Calculated properties

With DFT (PBEsol), we obtain for PbHg$_3$Te$_4$ in Cm, No. 8 a cell volume per atom of 37.4 Å3/atom.

With DFT (r2SCAN), we obtain for AlAu2Ga4InLa2 in Pmm2, #25 a cell volume per atom of 21.3 Å3/atom.

With hybrid DFT (HSE06), we obtain for Cd2Zn2SeTe3 in Fmm2 (C2 order) a cell volume per atom of 30.4 Å3/atom.

Calculations on SeO2 in Pmc21 (-1.5% biaxial strain in the (100) plane) with MACE-MPA-0+D3(BJ) (machine-learned potential) yield a cell volume per atom of 14.4 Å3/atom. In the lab, unstrained SeO2 (P42/mbc) shows a volume of 14.75 Å³/atom (286 K, diffraction).

With DFT (r2SCAN), we obtain for CdGa3 in Cmmm (remark: doubtful: it relaxed to a cell whose proportions differ from the given one's by over 8%) a cell volume per atom of 19.2 Å3/atom.

With r2SCAN+D3(BJ), we obtain for PtTa2S4Se2 in C2/m a cell volume per atom of 20.2 Å3/atom.

With DFT (r2SCAN), we obtain for Pb$_4$SnSTe$_4$ in I4/mmm, No. 139 (-2.4% uniaxial strain along [001]) a cell volume per atom of 32.4 Å3/atom.

With DFT (PBEsol), we obtain for Sc5GaN6 in P4/mmm a cell volume per atom of 11.0 Å3/atom.

Calculations on Au$_3$Ag in I4/mmm, No. 139 with MS1 yield a cell volume per atom of 16.9 Å3/atom.

With DFT (PBEsol), we obtain for ZnHgV2O7 in C2 (C2 order with 100% unlike pairs) a cell volume per atom of 13.2 Å3/atom.

With DFT (r2SCAN), we obtain for Tl-2212 (Ba$_2$CaCu$_2$Tl$_2$O$_8$) (+1.6% uniaxial strain along [100]) a cell volume per atom of 14.9 Å3/atom. Experimentally, unstrained Ba2CaCu2Tl2O8 (I4/mmm) has a volume of 14.52 Å³/atom (diffraction).

Calculations on Ga2GeO5 in Pnnm (at 10 GPa) with DFT (PBEsol) yield a cell volume per atom of 11.6 Å3/atom.

With DFT (r2SCAN), we obtain for HfMnGa in I4mm a cell volume per atom of 15.3 Å3/atom.

With rVV10, we obtain for C10H18Br2N4Te2Sn in P-1 a cell volume per atom of 12.2 Å3/atom.

With vdW-DF2, we obtain for CsRbMgI4 in Cmmm a cell volume per atom of 47.0 Å3/atom.

With DFT (PBEsol), we obtain for Nb$_2$SiC in P6$_3$/mmc, No. 194 a cell volume per atom of 13.6 Å3/atom.

Calculations on Ga$_5$AlB$_2$N$_8$ in P3m1, No. 156 (at 12 GPa) with hybrid DFT (HSE06) yield a cell volume per atom of 9.4 Å3/atom.

With OFR2, we obtain for WRu$_4$ in I4/m, No. 87 a cell volume per atom of 13.9 Å3/atom.

Calculations on K4CuCl5 in R3m with DFT (PBEsol) yield a cell volume per atom of 34.9 Å3/atom.

With DFT (r2SCAN), we obtain for Cd$_4$HgTe$_2$Se$_3$ in Cm, No. 8 a cell volume per atom of 31.5 Å3/atom.

Calculations on hexagonal ε-niobium(III) nitride with SCAN yield a cell volume per atom of 10.8 Å3/atom. As measured, NbN (Fm-3m) has a volume of 10.57 Å³/atom (diffraction).

Calculations on TaMoNiAl in F-43m, No. 216 (-0.75% uniaxial strain along [001]) with TPSS yield a cell volume per atom of 14.6 Å3/atom.

Calculations on Hg$_3$Zn$_3$SeTe$_5$ in P3m1, No. 156 with DFT (r2SCAN) yield a cell volume per atom of 31.0 Å3/atom.

Calculations on BaCaCdAs$_2$ in Cmc2$_1$, No. 36 with PET-MAD-S 1.6 (machine-learned potential) yield a cell volume per atom of 28.4 Å3/atom.

Calculations on Ga3Al3As2Sb4 in P3m1 with DFT (r2SCAN) yield a cell volume per atom of 27.2 Å3/atom.

Calculations on NiFe in Pm-3m, No. 221 with mBEEF yield a cell volume per atom of 11.4 Å3/atom. In the lab, NiFe (P4/mmm) shows a volume of 11.49 Å³/atom (diffraction).

Calculations on WMo$_2$S$_2$Se$_4$ in Cm, No. 8 (-1.2% biaxial strain in the (001) plane) with HSE06+D3 yield a cell volume per atom of 19.1 Å3/atom.

With hybrid DFT (HSE06), we obtain for TiNiCu$_4$Al$_2$ in Pmmm, No. 47 (+1% biaxial strain in the (010) plane) a cell volume per atom of 13.1 Å3/atom.

Calculations on Ag$_9$Cu in C2/m, No. 12 with PET-OMat-S (machine-learned potential) yield a cell volume per atom of 17.3 Å3/atom.

With MACE-MPA-0 (machine-learned potential), we obtain for NbCrP in P-62m, No. 189 a cell volume per atom of 13.3 Å3/atom.

With MACE-MPA-0 (machine-learned potential), we obtain for CaMgW$_4$O$_{10}$ in Amm2, No. 38 a cell volume per atom of 14.0 Å3/atom.

With DFT (r2SCAN), we obtain for TaCu$_2$ in Fd-3m, No. 227 a cell volume per atom of 13.5 Å3/atom.